Simulation summary

formula & symmetry & case & experiment & theory & volume [Å^3/atom] \\
\hline
CsLi3Cl4 & Cmmm & - & - & HISS+SOC & 23.4 \\
Ta2Nb2Pt & Cm, #8 & under uniaxial strain of +2.4% in the [010] direction & - & HISS & 17.4 \\
TiNb2Ru3 & P4/mmm & - & - & DFT-PBEsol & 15.0 \\
CrNi2Ag & P4/mmm & at 2.5 GPa & - & DFT-r2SCAN & 12.1 \\
ScIn2AlN4 & Cmmm, #65 & under uniaxial strain of -1% in the [001] direction & - & DFT (LDA) & 11.0 \\
Sc3CoPd2Ag3Zn3 & Imm2, #44 & - & - & DFT-PBEsol & 15.7 \\
CsClF6 & R-3m, #166 & under uniaxial strain of +2% in the [11-20] direction & - & DFT (LDA) & 15.7 \\
CaAgSn3 & I4mm, #107 & - & - & DFT-PBEsol & 26.8 \\
La2MnO4 & I4/mmm, #139 & - & - & DFT-HSE06 & 14.4 \\
ordered Sc0.5Al0.5N & Amm2, #38 & - & - & DFT-r2SCAN & 10.0 \\
Rb2AcYSe4 & P2/m, #10 & - & - & SevenNet-l3i5 (machine-learned potential) & 34.3 \\
NaRb2TlCl6 & R-3, #148 & - & - & DFT-PBEsol & 28.9 \\
merenskyite (PdTe2) & - & under uniaxial strain of -0.75% in the [0001] direction & unstrained PdTe2 (P-3m1): volume 23.90 Å³/atom (113 K, diffraction) & DFT-HSE06 & 24.3 \\
Pb2CdS2Se & P-3m1, #164 & - & - & optB88-vdW & 25.6 \\
BaSnZnSb2 & Cmc2_1, #36 & at 3 GPa & - & DFT-r2SCAN & 29.5 \\
1T-PtS2 & P-3m1 & - & volume 18.26 Å³/atom (diffraction) & rVV10 & 19.1 \\
Sc2GaAlN4 & P4/mmm, #123 & at 7.5 GPa & - & DFT-r2SCAN & 10.0 \\
CuAlGe2O6 & R3, #146 & at 8 GPa & - & DFT-r2SCAN & 9.1 \\
Li2LaYSe4 & P2/m & - & - & DFT-r2SCAN & 24.7 \\
Sb2GeS & I-42d, #122 & - & - & PET-MAD-S 1.6 (machine-learned potential) & 30.1 \\
Rb3AuI2 & I4/mmm, #139 & - & - & DFT-HSE06 & 50.0 \\
Ba4BiAsO8 & Cmmm, #65 & under uniaxial strain of -0.75% in the [100] direction & - & DFT-r2SCAN & 16.7 \\
Mg5S3SeTe & Imm2, #44 & - & - & MS0 & 25.3 \\
Sc2LaSi6 & P6/mmm, #191 & - & - & PET-OMat-S (machine-learned potential) & 18.7 \\
Sr2TeI2 & R-3m, #166 & - & - & DFT (LDA) & 39.1 \\
CaRuGa2 & P4/mmm, #123 & - & - & optB88-vdW & 17.9 \\
NaGaSe2 & I4/mcm, #140 & - & - & DFT-r2SCAN & 23.2 \\
Mg2SnSiN4 & I-42m, #121 & at 8 GPa & - & PET-OMat-S (machine-learned potential) & 11.8 \\
CaCu & Pm-3m, #221 & - & - & DFT-PBEsol & 21.3 \\
Li2SiTeO6 & R3, #146 & - & - & vdW-DF3-opt1 & 9.9 \\
Li2Tl2STe3 & C2, #5 & ε_biax = +1% in the (001) plane & - & MACE-MPA-0 (machine-learned potential) & 31.8 \\
TaNbRu & I4mm, #107 & - & - & mBEEF & 16.1 \\